Calculated properties

Formula; Symmetry; System; Method; Theoretical E_gap [eV]; experiment
monoclinic Zn7HgSe8; Pm; -; HSE06@PBE; 1.5; -
orthorhombic NiCo2Si6(100) surface; Immm; 5.6 Å film; PBE; 0.0; -
rhombohedral GaInS2; R3m; 2D sheet, 1 layer; HSE06@PBE; 2.9; -
MgZnCl4; P-1; -; LDA; 4.6; -
monoclinic Te8S(100) surface; C2; 14.7 Å film; HSE06@PBE; 0.9; -
AlN; Fm-3m; -; HSE06@PBE; 5.8; AlN (wurtzite, P63mc): band gap = 6.2 eV (298 K)
NaKH2; -; slab model of the (110) surface, about 10 Å thick ({100} on the underlying cubic axes), with Rb for the outermost K; LDA; 2.3; -
Al; -; (0001) film, about 7 Å thick, with Ag for the outermost Al; BLYP; 0.0; -
monoclinic ZnMgO2(010) surface; C2/m; 4.5 Å film; HSEsol; 1.6; Mg0.5Zn0.5O (alloy): band gap = 4.5 eV (film, metastable solid solution)
tetragonal GeSiO4; P-421m; -; PBE; 2.9; -
monoclinic Al5GaAs6(100) surface; C2/m; 13.4 Å film; PBE; 0.0; -
ScIn2Al3N6; Cm; -; r²SCAN0; 3.7; -
tetragonal Zn2Mg3O5(110) surface; I4/mmm; 8.6 Å film; r2SCAN; 2.6; -
wurtzite HgTe(10-10) surface; -; 15.9 Å film; HSE06; 0.7; bulk HgTe (zincblende, F-43m): band gap = 0.0 eV (298 K, zero-gap, direct)
vacancy-ordered double perovskite TiRb2Cl6; Fm-3m; -; PBE; 2.2; -
orthorhombic Ga2In2AsP3; Fmm2; -; PBEsol; 0.6; -
rhombohedral InAl3Ga4O12; R3; -; r2SCAN; 3.7; -
ferroelectric NbLiO3(11-20) surface; R3c; 5.2 Å film; HSE06@PBE; 5.2; bulk NbLiO3 (R3c): optical gap = 3.8 eV (optical absorption)
orthorhombic PdTiSi2(010) surface; Pmc21; 4.8 Å film; LDA; 0.2; -
Ni2GaAs; Pmn21; (100) surface, 5.2 Å film; PBEsol; 0.0; -
TiVSi4; P21/m; -; LDA; 0.0; -
NbMoS4; C2/m; -; r²SCAN+rVV10; 0.0; -
GaAlN2; Pmn21; -; HSE06@PBE; 4.3; -
orthorhombic SnS(110) surface; Pnma; 7.6 Å film; rev-vdW-DF2; 1.1; bulk SnS (orthorhombic, Pnma): band gap = 1.09 eV (300 K)
rhombohedral Al2Ga3P5(11-20) surface; R3m; 5.8 Å film; revPBE; 0.6; -
trigonal NbTa2C3(10-10) surface; P-3m1; 8.1 Å film; LDA; 0.0; -
triclinic Ga6As3PSb2; P1; -; PBEsol; 0.2; -
cubic PbCl2; Fm-3m; -; PBEsol; 3.2; PbCl2 (orthorhombic, Pnma): band gap = 4.86 eV (5 K, from n=1 and n=2 excitons, assumed hydrogenic, exciton series)
3C-Ag(001) surface; -; 6.1 Å film; rev-vdW-DF2; 0.0; bulk Ag (Fm-3m): band gap = 0 eV (a metal, no gap)
LaAlH6; R-3m; (11-20) surface, 16.1 Å film; HSE06@PBE; 3.2; -
hexagonal CdTe(10-10) surface; -; 8.1 Å film; AM05; 1.5; CdTe (P63mc): band gap = 1.47 eV (film, UV-Vis absorption)
BiInSe3; C2/m; -; optB88-vdW; 0.4; BiInSe3 (alloy, R-3m): band gap = 0.85 eV (film, optical)